DFT results

Calculations on CuMoO4 (C2/c) with PBEsol yield a near-E_F spin polarization of -9.52 % and a largest local spin magnetic moment μ_spin of 0.498 μB.
With r²SCAN-L, we obtain for a neutral Sb vacancy (site 1 of 2) in Ga7P2As3Sb2 (P1) (28-atom cell, from the pure elements) (remark: doubtful: it includes the strain energy of another functional's geometry) a formation enthalpy of 2.66 eV.
With r2SCAN, we obtain for a Sn_Ga center in NbCr4Ga (F-43m) (1 out of 4) an energy of substitution of 0.28 eV.
Calculations on the Sb3Te2Se2 (001) surface (C2/m) (14.3 Å thick film) with PBEsol yield a calculated band gap E_g of 0.00 eV.
With r2SCAN, we obtain for a neutral Ag vacancy (next to 3 Ag and 3 Te) in Ag8SeTe3 (P1) (24-atom cell, from the pure elements) a formation enthalpy of 0.47 eV.
Calculations on the Tl2HfSe3 (010) surface (P21/m) (5.9 Å thick film) with LDA yield an electron affinity χ of 3.93 eV.
Calculations on the ZrPd2Cu (100) surface (Pmmn) (9.1 Å thick film) with HSE06 yield a work function φ of 4.27 eV.
With r²SCAN+SOC, we obtain for the (100) surface of YPt2Cu2 (I4/mmm) (5.6 Å film) a work function φ of 3.82 eV.
With PBEsol, we obtain for the Nb2Ni7 (001) surface (C2/m) (17.6 Å thick film) a density of states within about 0.2 eV of the Fermi energy of 0.883 states/eV per atom.
Calculations on BaAg4As2 (P42/mnm) with OFR2 yield a calculated band gap E_g of 0.00 eV.
With WC, we obtain for the SrNiGe2 (100) surface (Cmmm) (4.1 Å thick film) a density of states within about 0.2 eV of the Fermi energy of 0.621 states/eV per atom.
With r2SCAN, we obtain for Sc2HfN2 (R-3m) an a-axis length of 3.215 Å and a lattice parameter c of 23.75 Å.
With TASK, we obtain for MgCr6P4 (P-6m2) a density of states within about 0.4 eV of the Fermi energy of 0.640 states/eV per atom, a near-E_F spin polarization of 16.64 % and a largest local spin magnetic moment μ_spin of 2.295 μB.
With LDA+U, we obtain for the dittmarite-type KH2MnPO5 (100) surface (11.3 Å thick film) (remark: not the ground state) an E_vac − E_VBM of 5.36 eV.
With r2SCAN, we obtain for Li5AgO4 (C2/m) an average volume per atom of 10.1 A^3/atom.
Calculations on MnC4N6 (P42/mnm) with PBEsol+DMFT (remark: not the ground state) yield a largest long-lived d-shell local moment in the paramagnetic state of 4.791 μB and a max. d-shell μ_inst of 4.812 μB.
With MS2, we obtain for a V_Mo[0] center (next to 6 N) in Ta2Mo2CN3 (P3m1) (relative to the pure elements, supercell of 32 atoms) (remark: doubtful: it includes the strain energy of another functional's geometry) a formation enthalpy of 1.82 eV.
With r2SCAN, we obtain for MgCu6O8 (Fm-3m) an a-axis length of 8.990 Å.
Calculations on Se substituting for O (site 3 of 5) in Sc2HfSiO7 (Cm) (14.3% Se) with M11 yield a calculated largest gap near E_F of 9.653 eV and a calculated electronic gap between occupied and empty levels of 9.653 eV.
With PBEsol, we obtain for a Rh_Ta[0] center (next to 6 Pt, 2 Rh and 4 Ta) in Ta6RhPt5 (Immm) (relative to the pure elements, supercell of 36 atoms) a formation enthalpy of 0.24 eV.
Calculations on Fe substituting for Si (site 1 of 2) in Y2Si2O7 (P21/m) (1 in 8) with PBEsol yield a total spin moment m_s of the cell of 4 μB and a largest local spin magnetic moment μ_spin of 2.750 μB.
Calculations on a Mo_Se[0] center (site 1 of 4) in TaMoS2Se2 (P3m1) (supercell of 36 atoms) with r2SCAN yield a density of states within about 0.4 eV of the Fermi energy of 0.450 states/eV per atom.
With r2SCAN, we obtain for Pb substituting for Ga (site 1 of 6) in Ga6PAs4Sb (Cm) (1 in 18) an a-axis length of 15.05 Å, a lattice constant b of 4.075 Å, a lattice parameter c of 9.718 Å, a mean dopant–neighbour distance over the 4 closest atoms of 2.756 Å and a change in average atomic volume of 2.467 %.
With HSE06, we obtain for a Ga_Zn center in Ag2ZnI4 (Pmn21) (1 out of 4) an a-axis length of 9.290 Å, a lattice constant b of 7.782 Å, a lattice parameter c of 7.443 Å, a mean dopant–neighbour distance over the 4 closest atoms of 2.819 Å and a change in average atomic volume of 1.118 %.
With r2SCAN, we obtain for a Ba_Sr center in SrMgPtGa2 (C2) (1 out of 5) a density of states within about 0.4 eV of the Fermi energy of 0.465 states/eV per atom.
With AM05, we obtain for a Ga_Al center in CaCu2AlS4 (I-42m) (1 out of 4) a density of states within about 0.4 eV of the Fermi energy of 0.361 states/eV per atom.
With r²SCAN+rVV10, we obtain for the Rb2Te5 (001) surface (C2/m) (10.2 Å thick film) a γ_surf of 0.25 J m-2.
Calculations on the Sc3Ir2Cu (100) surface (Cmmm) (4.6 Å thick film) with PBEsol yield a calculated band gap E_g of 0.00 eV.
Calculations on CoNi (Pnma) with r²SCAN+rVV10 yield a magnetic moment per atom of 1.30 μB per atom. As measured, CoNi (alloy, Fm-3m) has a saturation moment per atom of 1.235 μB (magnetic induction).
With PBEsol, we obtain for Mo substituting for Hf in HfTiGa2 (P4/mmm) (1 in 8) a density of states within about 0.4 eV of the Fermi energy of 0.638 states/eV per atom.
Calculations on a C_i[0] center in Mg3Y3IrAgCu (P3) (supercell of 27 atoms) with r2SCAN yield a maximum host-atom displacement of 0.252 Å.
Calculations on the (001) surface of La4Pd2Ag5 (P2/m) (8.9 Å film) with vdW-DF-cx (remark: doubtful: it includes the strain energy of another functional's geometry) yield a γ_surf of 1.38 J m-2.